Experiment gives CrBr3 (R-3) a highest zone-centre phonon of 278 cm⁻¹ (rhombohedral BiI3 type, single crystal, Raman spectroscopy). We ran MS2 on CrBr3 (chromic bromide) (space group R-3) (remark: without LO-TO splitting) and found that its highest optical phonon frequency at Γ is 311 cm^-1.

In the lab, Li2In2GeS6 (Cc) shows a volume of 22.29 Å³/atom (296 K, diffraction). We ran PBEsol on Li2In2GeS6 (space group Cc) and found that its atomic volume is 22.3 A^3/atom.

We ran PBE+D3 on Tl-2212 (TBCCO-2212) and found that its net magnetic moment μ is 0.00 μ_B/atom.

We ran rev-vdW-DF2 on cubic elpasolite Cs2KMnF6 and found that its atomic volume is 18.5 A^3/atom.

When inverse spinel magnesium ferrite (space group Imma) is calculated with LAK, the calculated direct band gap is 1.68 eV.

When RbCuZrS3 (space group Cmcm) is calculated with revPBE, the formation energy per atom is -1.23 eV per atom.

In the lab, Cs2TeI6 (Fm-3m) shows a band gap of 1.5 eV (indirect). We ran G0W0 and the Bethe-Salpeter equation, for the lowest exciton, which may be dark or indirect on Cs2TeI6 (cesium hexaiodotellurate(IV)) (space group Fm-3m) (geometry from r2SCAN plus rVV10 nonlocal correlation) (remark: estimated for the indirect exciton, with the direct one at 2.47 eV) and found that its calculated optical band gap is 1.95 eV.

When HfNiSn (F-43m) is measured, a = 6.084 Å (diffraction). When half-Heusler hafnium nickel stannide (space group F-43m) is calculated with PBEsol, the lattice parameter along the a axis is 6.038 angstrom.